Simulation summary

Task: estimate the DFT-PBE result for ordered Ca0.5Sr0.5HfO3 (#123).
Answer: calculated band gap 3.74 eV

Task: estimate the DFT-HSE06 result for a freestanding sheet of W3S4Se2 (remark: doubtful).
Answer: VBM depth below vacuum 5.65 eV

Q: What does DFT-PBEsol give for ordered Si0.5Ge2.5N4 (#6)?
A: The CBM effective mass is 0.28 m0.

Q: What does GFN1-xTB (tight binding) give for ZrSi5N8 (#82) (remark: doubtful)?
A: The hole eff. mass (directional harmonic avg.) is 3.224 m0.

Q: What does PET-OMAD-S (machine-learned potential) give for HfTi7N8 (P2/m)?
A: The cell volume per atom is 9.6 Å3/atom.

Q: What does GW (G0W0 from PBE) give for LiH (lithium hydride) (#225) ((111)-plane biaxial strain: -3%)?
A: The calculated Eg^dir is 4.774 eV.

Q: What does SevenNet-l3i5 (machine-learned potential) give for CdIn2GeO6 (#187)?
A: The cell volume per atom is 13.6 Å3/atom.

Task: estimate the MACE-MPA-0 (machine-learned potential) result for Fe3IrPt3Ni (#10) (remark: without LO-TO splitting).
Answer: ω_max(Γ) 253 1/cm

Q: What does SevenNet-l3i5 (machine-learned potential) give for h-magnesium oxide (#194)?
A: The cell volume per atom is 11.4 Å3/atom.
In experiments on MgO (Fm-3m), the volume is 9.34 Å³/atom (diffraction).

Task: estimate the DFT-r2SCAN result for alpha-PbO2-type tin dioxide (at a pressure of 6 GPa).
Answer: CBM effective mass 0.22 m0
When SnO2 (P42/mnm) at ambient pressure is measured, the electron mass is 0.3 m_e (density-of-states).

Task: estimate the DFT (LDA) result for Cs2HgF4 (I4/mmm) (+3% biaxial strain in the (001) plane, other dimensions held) (remark: without LO-TO splitting).
Answer: ω_max(Γ) 356 1/cm

Task: estimate the DFT-PBE result for NiPd (#164).
Answer: a 2.680 Å, c lattice constant 12.84 Å, volumetric mass density 10.29 g/cm^3 and mean nearest-neighbour (NN) spacing 2.555 Å

Q: What does PET-OMAD-S (machine-learned potential) give for ordered Sn0.5Si0.5C (#160) ((0001)-plane biaxial strain: +2.4%) (remark: without LO-TO splitting)?
A: The ω_max(Γ) is 772 1/cm.

Task: estimate the r2SCAN+D3(BJ)-ATM result for LiCa3MgB3N6 (#166).
Answer: mean clamped-ion dielectric constant 4.162, long-wavelength index of refraction (isotropic average) 2.040 and optical anisotropy Δn (ne − no) -0.033

Q: What does DFT (LDA) give for BN (boron nitride) (#194) (remark: without LO-TO splitting)?
A: The ω_max(Γ) is 1419 1/cm.
Experimentally, it has a highest zone-centre phonon of 1366 cm⁻¹ (hexagonal, AA' stacking, Raman spectroscopy).

Q: What does DFT-r2SCAN give for Au (gold) (+4.5% biaxial (001) strain at constant perpendicular cell length)?
A: The calculated band gap is 0.00 eV.
Experimentally, unstrained Au (Fm-3m) has a band gap of 0 eV (a metal, no gap).

Q: What does r2SCAN+D3(BJ) give for ideal beta-cristobalite germanium dioxide (#227) (remark: doubtful)?
A: The hole eff. mass (directional harmonic avg.) is 1.902 m0.

Q: What does DFT (LDA) give for GeSi2N4 (#74) (remark: doubtful: it includes the strain energy of another functional's geometry)?
A: The formation energy per atom is -0.99 eV atom⁻¹.

Task: estimate the WC result for ordered W0.5Mo0.5 (#74) (uniaxial [010] strain of -1.2%).
Answer: density of states within about 0.2 eV of the Fermi energy 0.524 states/eV per atom

Q: What does DFT-PBE give for Ag4AlVO6 (#22) (uniaxial [010] strain of +2%)?
A: The cell volume per atom is 12.6 Å3/atom.

Task: estimate the DFT-PBEsol result for cubic rhenium trioxide (#221) ((110)-plane biaxial strain: +1%).
Answer: volumetric mass density 7.187 g/cm^3, mean nearest-neighbour (NN) spacing 1.890 Å, min. O–1NN distance 1.886 Å, distance from O to its farthest first-shell neighbor 1.903 Å and (110) out-of-plane strain -0.813 %
Measurements on unstrained ReO3 (Pm-3m) find a density of 7.43 g/cm³.

Q: What does PET-OMat-S+D3(BJ) (machine-learned potential) give for ordered GaSe0.25S0.75 (#156) (+1.5% biaxial (0001) strain at constant perpendicular cell length) (remark: without LO-TO splitting)?
A: The ω_max(Γ) is 336 1/cm.

Task: estimate the BLYP result for ordered FeS0.25Te0.75 (#25) ((100)-plane biaxial strain: +1%) (remark: doubtful: it relaxed to a cell whose proportions differ from the given one's by over 8%).
Answer: density of states within about 0.2 eV of the Fermi energy 0.850 states/eV per atom, spin polarisation of the electronic states near the Fermi level 16.11 %, maximum local spin moment 2.672 μ_B, E_strained − E_unstrained 9.333 meV atom⁻¹ and direction-averaged in-plane stress σip (positive for tension) 1.023 GPa

Q: What does DFT-r2SCAN give for ordered SrZr0.5Ti0.5O3 (#38)?
A: The hole eff. mass (directional harmonic avg.) is 1.411 m0.